DFT results

Task: estimate the PET-MAD-S 1.6 (machine-learned potential) result for ordered Ga0.5Al0.5Bi (P3m1, no. 156).
Answer: formation energy per atom 0.00 eV/atom

Task: estimate the PET-OMAD-S (machine-learned potential) result for ordered Hf0.5Ti0.5Si (Pmn2_1, no. 31).
Answer: formation energy per atom -0.87 eV/atom

Task: estimate the GGA-PBEsol result for K3Cl2I (P-6m2, no. 187) (remark: doubtful: it includes the strain energy of another functional's geometry).
Answer: formation energy per atom -1.82 eV/atom

Q: What does DFT-LDA give for CsRbAl2BrCl5 (Imm2, no. 44)?
A: The formation energy per atom is -1.68 eV/atom.

Q: What does PBE+U give for Na2Ti3CrO9 (C2/m)?
A: The formation energy per atom is -2.91 eV/atom.

Task: estimate the SevenNet-0 (machine-learned potential) result for Y4ZnP4O (P-43m, no. 215).
Answer: formation energy per atom -1.54 eV/atom

Q: What does r2SCAN meta-GGA give for scandium orthoaluminate (R3c, no. 161)?
A: The formation energy per atom is -3.58 eV/atom.

Task: estimate the GGA-PBEsol result for gallium(III) antimonide (Pa-3, no. 205).
Answer: formation energy per atom -0.04 eV/atom
When GaSb (cubic, F-43m) is measured, the formation enthalpy is -42 kJ/mol.

Q: What does SCAN give for Na4BaS2Cl2 (P4/mmm) (remark: doubtful: it includes the strain energy of another functional's geometry)?
A: The formation energy per atom is -1.69 eV/atom.

Q: What does SevenNet-0+D3(BJ) (machine-learned potential) give for Hg4SeTe3 (P-43m)?
A: The formation energy per atom is -0.12 eV/atom.

Task: estimate the AM05 result for NiTiSb (F-43m, no. 216).
Answer: formation energy per atom -0.53 eV/atom

Task: estimate the GGA-PBE result for HfFeH2 (Cmmm, no. 65) (remark: doubtful).
Answer: formation energy per atom -0.17 eV/atom

Task: estimate the PET-OMat-S (machine-learned potential) result for CrB-type YbSi.
Answer: formation energy per atom -0.82 eV/atom
Experiment gives YbSi (Cmcm) a formation enthalpy of -102.2 kJ/mol, or -0.5296 eV/atom (298 K, Knudsen effusion mass spectrometry and weight loss).

Task: estimate the rev-vdW-DF2 result for Ge2BiGaTe5 (R3m, no. 160).
Answer: formation energy per atom -0.14 eV/atom

Q: What does GGA-PBEsol give for BaCdSn2 (Amm2, no. 38)?
A: The formation energy per atom is -0.29 eV/atom.

Q: What does SevenNet-0+D3(BJ) (machine-learned potential) give for LiBiO2 (P-6m2, no. 187)?
A: The formation energy per atom is -1.46 eV/atom.

Task: estimate the SevenNet-0 (machine-learned potential) result for ordered Zr0.5Ti0.5Se2 (P2_1, no. 4).
Answer: formation energy per atom -1.09 eV/atom

Task: estimate the GGA-PBE result for PbSi4C3Ge2 (I-4m2, no. 119).
Answer: formation energy per atom 0.55 eV/atom

Task: estimate the DFT-LDA result for B3N2Sb (P-6m2, no. 187).
Answer: formation energy per atom 1.33 eV/atom

Task: estimate the GGA-PBE result for V2Re3CoGa2 (R3m, no. 160) (remark: doubtful: it includes the strain energy of another functional's geometry).
Answer: formation energy per atom -0.06 eV/atom

Q: What does SCAN give for La3ScO6 (R-3, no. 148) (remark: doubtful: it includes the strain energy of another functional's geometry)?
A: The formation energy per atom is -3.83 eV/atom.

Q: What does optB88-vdW give for lanthanum indium oxide (Imma, no. 74) (remark: doubtful: it includes the strain energy of another functional's geometry)?
A: The formation energy per atom is -2.75 eV/atom.

Task: estimate the optB88-vdW result for Ga2AlN3 (P3m1, no. 156) (P3m1 configuration, 17% heteroatomic pairs) (remark: doubtful: it includes the strain energy of another functional's geometry).
Answer: formation energy per atom -1.08 eV/atom

Task: estimate the r2SCAN meta-GGA result for Zn6SeSTe4 (P3).
Answer: formation energy per atom -0.65 eV/atom

Q: What does GGA-PBEsol give for ordered W0.5Mo0.5N (Amm2, no. 38) (remark: doubtful: it includes the strain energy of another functional's geometry)?
A: The formation energy per atom is -0.44 eV/atom.

Task: estimate the r2SCAN meta-GGA result for SrPbPBr (Pmm2).
Answer: formation energy per atom -0.97 eV/atom

Task: estimate the GGA-PBEsol result for MgRe4O8 (R-3m).
Answer: formation energy per atom -1.44 eV/atom

Task: estimate the DFT-LDA result for Ba4ZrSnO8 (C2/m).
Answer: formation energy per atom -3.10 eV/atom

Task: estimate the WC result for BaSrHf2O6 (P4/mmm, no. 123) (remark: doubtful: it includes the strain energy of another functional's geometry).
Answer: formation energy per atom -3.58 eV/atom

Task: estimate the RPBE result for Pb2HfRuO6 (C2/m, no. 12) (remark: doubtful: it includes the strain energy of another functional's geometry).
Answer: formation energy per atom -1.52 eV/atom

Q: What does r2SCAN meta-GGA give for InGaAl2N4 (P3m1, no. 156) (remark: doubtful: it includes the strain energy of another functional's geometry)?
A: The formation energy per atom is -0.95 eV/atom.

Q: What does GGA-PBEsol give for NbWCO (Pmma)?
A: The formation energy per atom is -0.68 eV/atom.